Experimentally, Ga4SnS7 (Pc) has a band gap of 3.1 eV (monoclinic).
Q: What does HSE06 give for Ga4SnS7 in Pc, #7 (using the r²SCAN-relaxed structure)?
A: The calculated band gap is 3.25 eV.

When TiBe12 (I4/mmm) is measured, a = 7.35 Å (Mn12Th type).
Q: What does r2SCANh give for TiBe12 in I4/mmm?
A: The lattice constant a is 7.327 Å and the lattice constant c is 4.131 Å.

Q: What does optB88-vdW give for NaBrO3 in P213?
A: The calculated least direct gap is 4.35 eV.

As measured, MnI2 (P-3m1) has a = 4.146 Å (hexagonal).
Q: What does r2SCAN+rVV10 give for CdI2-type manganese iodide?
A: The lattice constant a is 4.116 Å and the lattice constant c is 6.827 Å.

Q: What does QSGW with the vertex give for cesium sodium bismuth chloride in Fm-3m, #225 (structure from r2SCAN with the rVV10 vdW correction)?
A: The calculated least direct gap is 6.60 eV.

Task: estimate the BLYP result for RbAg2SbS4 in P3221 (remark: it relaxed far from the starting structure).
Answer: formation energy -0.44 eV/atom

When BaI2 (Pnma) is measured, the volume is 42.18 Å³/atom (diffraction).
Task: estimate the vdW-DF2 result for orthorhombic BaI2 in Pnma.
Answer: volume 46.4 Å³/atom

Experiment gives LiBr (Fm-3m) a bulk modulus of 23.8 GPa (rocksalt, 293 K).
Q: What does BLYP give for rock-salt lithium bromide?
A: The bulk modulus is 23 GPa.

In experiments on MnB (Pnma), the saturation moment per atom is 0.96 μB.
Task: estimate the vdW-DF-cx result for FeB-type manganese monoboride.
Answer: net magnetic moment 0.91 μB/atom

In the lab, NbSi2 (P6222) shows a = 4.8, c = 6.59 Å (C40).
Q: What does optB86b-vdW give for C40 NbSi2 in P6222?
A: The lattice constant a is 4.805 Å and the lattice constant c is 6.606 Å.

Q: What does PBE0 give for orthorhombic dicalcium germanide?
A: The calculated least direct gap is 1.34 eV.

Task: estimate the MS2 result for Cs2MgGe3Se8 in P212121, #19.
Answer: formation energy -0.80 eV/atom

In experiments on NbCr2 (Fd-3m), the volume is 14.13 Å³/atom (diffraction).
Q: What does MACE-MPA-0 (a learned potential that was trained on PBE), at its own relaxed structure and not DFT's give for C15 NbCr2 in Fd-3m?
A: The volume is 14.1 Å³/atom.

Measurements on Bi2Hg3S2Cl8 (C2/m) find a = 12.938, b = 7.383, c = 9.261 Å (on the paper's own axes).
Q: What does vdW-DF3-opt2 give for Bi2Hg3S2Cl8 in C2/m, #12?
A: The lattice constant a is 13.046 Å, the lattice constant b is 7.428 Å, the lattice constant c is 9.298 Å and the cell angle β is 117.40 degrees.

Measurements on Ag3CuS2 (I41/amd) find a band gap of 1.05 eV (tetragonal, 298 K, direct, approximate value).
Q: What does HSEsol give for Ag3CuS2 in I41/amd, #141?
A: The calculated least direct gap is 0.90 eV.

Task: estimate the G0W0@r2SCAN, plus r2SCAN's shift by spin-orbit coupling result for Ba6SbB3S12 in P21/c, #14 (structure from r2SCAN with the rVV10 vdW correction).
Answer: calculated least direct gap 3.98 eV